According to r²SCAN, Rb2NaP (space group P6_3/mmc, no. 194) (ε_biax = -0.75% in the (0001) plane) has a calculated minimum direct energy gap of 0.658 eV.

According to RS-DDH, ordered Sc0.25In0.5Al0.25N (space group Cmmm, no. 65) (at 1.5 gigapascals) has a calculated minimum direct energy gap of 2.047 eV.

At the HSE level, RuAl2 (space group Fddd, no. 70) shows a calculated minimum direct energy gap of 1.793 eV.

According to DD-r2SCANH, ScYAlN3 (space group P-3m1, no. 164) has a calculated minimum direct energy gap of 2.321 eV.

At the mBJ level, ordered Zn0.25Hg0.75S (space group Amm2, no. 38) shows a calculated minimum direct energy gap of 1.234 eV.

At the HSE06+D3(BJ) level, WMo2S4Te2 (space group Cm) (-1% uniaxial strain along [010]) shows a calculated minimum direct energy gap of 1.839 eV.

At the HSE level, MgZrN2 (space group Pnma, no. 62) shows a calculated minimum direct energy gap of 2.493 eV.

At the HSE12 level, Zn2Ga2O5 (space group R3m, no. 160) (in the unit cell of Cd2Ga2O5) shows a calculated minimum direct energy gap of 2.810 eV.

At the PBE0 level, Mg2KGaS4 (space group I-42m, no. 121) (in the unit cell of Mg2AgGaS4) shows a calculated minimum direct energy gap of 5.006 eV.

At the DD-r2SCANH level, wurtzite GaN (space group P63mc) shows a calculated minimum direct energy gap of 3.546 eV. Measurements on GaN (P63mc) find a band gap of 3.39 eV (2H, direct).

At the HSE level, ordered Mg0.5Zn0.5O (space group Pmmn, no. 59) (ε_biax = +1.5% in the (100) plane) shows a calculated minimum direct energy gap of 4.500 eV. Experimentally, Mg0.5Zn0.5O (alloy, P63mc) has a band gap of 4.5 eV (film).

According to DFT-LDA, Tl3Ga3SeS2Te3 (space group P1, no. 1) (at 1 gigapascals) has a calculated minimum direct energy gap of 0.609 eV.

According to GW (G₀W₀@r2SCAN), Au3TaS4 (space group P-43m, no. 215) has a calculated minimum direct energy gap of 1.826 eV.

According to HSE, CaIn2SnO6 (space group R3, no. 146) (at 12 gigapascals) has a calculated minimum direct energy gap of 3.901 eV.

At the PBEsol+D3(BJ) level, Ga2GeSe (space group I-42d) shows a calculated minimum direct energy gap of 0.499 eV.

At the HSEsol level, Pb2TeCl2 (space group P-3m1, no. 164) shows a calculated minimum direct energy gap of 1.974 eV.